DFT results

crystal & space group & system & method & remark & result & lab value \\
\hline
SiF4 & C2/c, no. 15 & - & rVV10 & - & volume 13.9 Å³ per atom & SiF4 (I-43m): volume = 15.83 Å³/atom (diffraction) \\
Hf2SnBa3O9 & P4/mmm, no. 123 & at a pressure of 1.5 GPa & r2SCAN & - & volume 14.2 Å³ per atom & - \\
NiMnFe2Ge8 & Immm, no. 71 & - & SevenNet-l3i5 (machine-learned potential) & - & volume 17.3 Å³ per atom & - \\
C2H3AuClN & P21/m & - & vdW-DF-cx & - & theoretical smallest direct gap 3.530 eV & - \\
B2 AgMg & Pm-3m & - & r2SCAN & - & theoretical band gap 0.00 eV & band gap = 0 eV (metallic, no gap) \\
In4GaP4Bi & R3m, no. 160 & - & SevenNet-0 (machine-learned potential) & - & elastic constant C44 16.75 GPa; Poisson's ratio (Hill average) 0.310; longitudinal speed of sound in a polycrystal 3.893 km/s; transverse speed of sound in a polycrystal 2.042 km/s; elastic Debye temperature 224.7 K & - \\
GeAsS3 & C2/m & on the lattice of SiAsS3 & GW (G₀W₀@PBE) & doubtful & extinction coefficient at 589 nm 0.000 & - \\
WHfCSi & R3m, no. 160 & - & PBEsol & - & density of states within about 0.2 eV of the Fermi level 0.413 states/eV per atom; mean Fermi velocity 3.902 10⁵ m/s & - \\
Ti5Ta & P-62m & +1.2% uniaxial strain along [0001] & PET-OMAD-S (machine-learned potential) & - & volume 17.0 Å³ per atom & - \\
MnZnGa4O8 & F-43m & +2% biaxial strain in the (111) plane & PBEsol & doubtful & hole mass (harmonic mean over directions) 3.886 m_e & - \\
TiLa2GeO7 & Cmc21, no. 36 & +4.5% [001]/[100] shear strain & r2SCAN & - & energy relative to the unstrained cell 10.24 meV/atom; shear stress 5.854 GPa & - \\
PbRbCl3 & R-3, no. 148 & - & ωB97X & - & theoretical band gap 8.95 eV & - \\
Zr3SSe3Te2 & P3m1, no. 156 & (0001) biaxial strain, ε = +1.2% & rev-vdW-DF2 & - & volume 27.0 Å³ per atom & - \\
Au2BrI & - & two-dimensional crystal & HSEsol & - & theoretical band gap 1.77 eV & - \\
Ir7CoMn4 & C2, no. 5 & with the lattice vectors of Ru4CoIr7 & r2SCAN & - & density of states within about 0.4 eV of the Fermi level 0.983 states/eV per atom; spin polarisation near the Fermi level -4.24 %; largest spin moment on one atom 3.419 μB & - \\
Zn2TlCsP2 & P-3m1, no. 164 & - & PBEsol & - & shear modulus (Hill average) 26.62 GPa; Young's modulus (Hill average) 66.46 GPa; elastic constant C11 108.1 GPa; elastic constant C12 37.93 GPa; elastic constant C13 17.60 GPa & - \\
MoRb4S4 & P-43m, no. 215 & - & SevenNet-l3i5 (machine-learned potential) & without LO-TO splitting & highest zone-center phonon frequency 357 cm⁻¹ & - \\
Cd5SeTe4 & I-4, no. 82 & - & PET-MAD-S 1.6 (machine-learned potential) & - & shear modulus (Hill average) 12.96 GPa; Young's modulus (Hill average) 35.03 GPa; elastic constant C11 53.60 GPa; elastic constant C12 30.06 GPa; elastic constant C13 34.42 GPa; elastic constant C33 48.45 GPa & - \\
Cu3AsSe4 & P-43m, no. 215 & - & vdW-DF-C09 & - & density of states within about 0.2 eV of the Fermi level 0.493 states/eV per atom & - \\
AlPt8 & I4/mmm, no. 139 & -3% [001] uniaxial strain & HSE06 & - & theoretical band gap 0.00 eV & - \\
HfO3 & Cmcm, no. 63 & (010) biaxial strain, ε = +1% & TPSS & doubtful & hole mass (harmonic mean over directions) 3.207 m_e & - \\
La5BaS8 & I-4, no. 82 & - & r2SCAN+SOC & - & theoretical band gap 0.00 eV & - \\
Pd3Pt3Zr2 & Pmmm, no. 47 & - & PBEsol & - & formation energy -0.97 eV per atom & - \\
SnTiPtSe6 & P312 & - & rSCAN & - & theoretical band gap 0.32 eV & - \\